formula; symmetry; case; functional; result; observed
wurtzite GaN; P63mc; -; LAK; compression modulus 182 GPa; bulk modulus 210 GPa (hexagonal, Voigt average of measured single-crystal stiffnesses)
zinc-blende GaAs; -; -; r2SCAN+rVV10; energy of cohesion 3.49 eV per atom; cohesive energy 146 kcal/mol
red bronze KMo3O9; C2/m; on the r2SCAN structure; G0W0@r2SCAN; theoretical smallest valence-to-conduction band separation at the same k-point 1.46 eV; -
zinc-blende CuBr; -; single point on the r2SCAN geometry; CAM-B3LYP; theoretical smallest valence-to-conduction band separation at the same k-point 5.08 eV; band gap 2.96 eV (sphalerite, 298 K)
β-RuP₄; -; single point on the r2SCAN geometry; G0W0@r2SCAN, plus r2SCAN's shift by spin-orbit coupling; theoretical energy band gap 1.63 eV; band gap 0.64 eV (h, triclinic, powder, 400 to 550 K, thermal gap, twice the resistivity activation energy, resistivity vs temperature)
6H-Ba₃ZnSb₂O₉; -; -; GGA-PBE; theoretical energy band gap 2.05 eV; -
ilmenite FeTiO₃; -; -; MS2; E_form -2.38 eV per atom; formation enthalpy -1246.4 kJ/mol (298 K)
zhangpeishanite (BaClF); -; -; vdW-DF2; atomic volume 24.9 Å³/atom; volume 23.56 Å³/atom (diffraction)
dolomite CaMg(CO3)2; R-3; -; revPBE; static relative permittivity 8.5; static permittivity 8 (dolomite)
orthorhombic BeSiN₂; -; -; PBE+D3; compression modulus 231 GPa; -
rock-salt SrO; Fm-3m; -; rev-vdW-DF2; lattice parameter a 5.154 angstrom; a = 5.16 Å (cubic)
La₂ZrS₅ (lanthanum zirconium sulfide); Pnma; -; HSE; theoretical smallest valence-to-conduction band separation at the same k-point 1.86 eV; -
Yb₂Ni₁₂P₇ (ytterbium nickel phosphide); P-6; -; PBE+D3; net spin moment 0.00 Bohr magnetons per atom; -
C15 CaAl2; Fd-3m; -; r2SCAN, at 300 K with vibrations; atomic volume 21.6 Å³/atom; volume 21.49 Å³/atom (diffraction)
Li₂SO₄·H₂O; P2₁; single point on the r2SCAN geometry; r2SCAN with independent particles and HSE06's gap, where absorption reaches 1 per μm; theoretical optical bandgap (Eg^opt) 8.71 eV; -
NaSb; P21/c; -; r2SCAN0; atomic volume 29.5 Å³/atom; volume 29.80 Å³/atom (diffraction)
rhombohedral BiFeO3; R3c; -; revPBE; Fe spin moment 3.53 μ_B; ordered moment 3.75 μB (R3c, for Fe)
Cs₂W₃O₉(TeO₃); P6₃; -; vdW-DF3-opt2; atomic volume 16.0 Å³/atom; volume 16.03 Å³/atom (296 K, diffraction)
filled skutterudite CeFe₄P₁₂; -; -; GGA-PBEsol; E_form -0.79 eV per atom; -
Nb₅Si₃ (niobium silicide); I4/mcm; -; LAK; E_form -0.75 eV per atom; formation enthalpy -486 kJ/mol, or -0.629 eV/atom (298 K)
C14 CaMg₂; -; -; HSE06+D3; E_form -0.12 eV per atom; formation enthalpy -40.2 kJ/mol, or -0.139 eV/atom (Laves phase, 298 K, Sn solution calorimetry)
DyCuGe; P63mc; -; PBE0; atomic volume 18.8 Å³/atom; -
BiCuOSe; P4/nmm; -; revTPSS; "compressional wave velocity vp 3.89 km s⁻¹; transverse elastic wave velocity 2.01 km s⁻¹; Debye temp. 259 K"; longitudinal speed of sound 3.29 km/s (polycrystal, 295 K, ultrasonic pulse-echo), transverse speed of sound 1900 m/s, Debye temperature 243 K (298 K, from elastic constants)
Bi₃(TeO₆)(BO₃); P6₃; single point on the r2SCAN geometry; LC-ωPBE; theoretical smallest valence-to-conduction band separation at the same k-point 9.07 eV; -